Sc3Ge2 (P4/mbm, No. 127), (211) facet by DFT-r2SCAN (remark: on (211), with the saddle 0.82 eV below the gas) => r2SCAN NH3(g) dissociative chemisorption barrier 0.00 eV
GaAl16As15S48 (Cm, No. 8) by optB86b-vdW => magnetization M 0.00 Bohr magnetons per atom
Ba3HfTa4O15 (Pc, No. 7) by DFT-r2SCAN => crystal density 7.98 g/cm^3, ΔE vs. competing phases 5 meV atom⁻¹, atomisation energy per atom 7.14 eV atom⁻¹
stannite Cu2HgSnS4, F at an interstitial site by the study of a defect (r²SCAN, against HSE06's band edges) => E_f(defect) at E_F = (E_V + E_C)/2 for the most favorable chemical potentials 1.50 eV, interstitial formation energy at mid-gap (elemental reference) -1.85 eV
Ni4Cu4Zn (I4/mmm, No. 139) by DFT-r2SCAN => E_form -0.02 eV atom⁻¹
FeTa2S6 (P-31m, No. 162) by DFT-r2SCAN => E_form -0.94 eV atom⁻¹
Sc5MgIn3 (P63/mcm, No. 193), compare: elements by DFT-PBEsol => V_0 (PBEsol) 22.07 Å^3/atom, formation energy calculated with the PBEsol functional -0.420 eV atom⁻¹, largest magnetic moment on any atom in GGA-PBEsol 0.00 μ_B
KNaGa2O4 (I-4, No. 82) by DFT-r2SCAN => average volume per atom 14.0 Å^3/atom
PbBi2Nb2O9 (Cmc21) by DFT-HSE06 => calculated band gap 3.67 eV [experiment: band gap 2.88 eV]
cubic barium zirconate (Pm-3m, No. 221) by DFT-r2SCAN => E_form -3.60 eV atom⁻¹ [experiment: formation enthalpy -423.2 kcal/mol (298 K)]
AgPt2Se4 (P2/m) by r²SCAN+rVV10 => calculated minimum vertical gap between the valence and conduction bands 0.67 eV
CoNiB (Fmmm, No. 69) by DFT-r2SCAN => bulk modulus K 264 GPa
Na2Ca2(CO3)3 (Amm2) by DFT-r2SCAN => average volume per atom 12.0 Å^3/atom [experiment: volume 12.26 Å³/atom (293 K, diffraction)]
ThCo2Al5 (Immm, No. 71) by DFT-r2SCAN => crystal density 6.17 g/cm^3, ΔE vs. competing phases 2 meV atom⁻¹, atomisation energy per atom 4.65 eV atom⁻¹, density of states at the Fermi level 0.44 per eV per atom
BaZn3 (Pmmn, No. 59) by r²SCAN+rVV10 => crystal density 5.80 g/cm^3, ΔE vs. competing phases 28 meV atom⁻¹, atomisation energy per atom 2.03 eV atom⁻¹, density of states at the Fermi level 0.58 per eV per atom
Cu3VO4 (I-42m) by DFT-r2SCAN (remark: no self-trapped carrier was found) => self-trapping energy of the hole polaron 0.00 eV
Bi2SeS2 (R-3m, No. 166) by r²SCAN+rVV10 => exfoliation energy normalised by in-plane area 17.4 meV/Å²
La3Pt2 (R-3, No. 148), (10-11) facet, slab: large by RPBE => adsorption energy of CO calculated with the RPBE functional -2.098 eV
Ca7MgTa32O88 (P312, No. 149) by DFT-r2SCAN => crystal density 7.59 g/cm^3, ΔE vs. competing phases 7 meV atom⁻¹, atomisation energy per atom 7.27 eV atom⁻¹
La12Ni6Ga (Im-3, No. 204) by DFT-r2SCAN => crystal density 6.62 g/cm^3, ΔE vs. competing phases -1 meV atom⁻¹, atomisation energy per atom 4.37 eV atom⁻¹, density of states at the Fermi level 0.96 per eV per atom
tetragonal yttrium dicarbide (I4/mmm, No. 139), (110) facet by DFT-r2SCAN => surface energy 0.77 J/m2
ZnBeSe2 (I-42d), neutral Se vacancy, Se-rich by DFT-HSE06 => formation energy 3.96 eV
Zn2SeS (P-4m2, No. 115) by DFT-HSE06 => average volume per atom 21.5 Å^3/atom
AlTaO4 (I41md), (100) surface by DFT-r2SCAN => surface energy 1.06 J/m2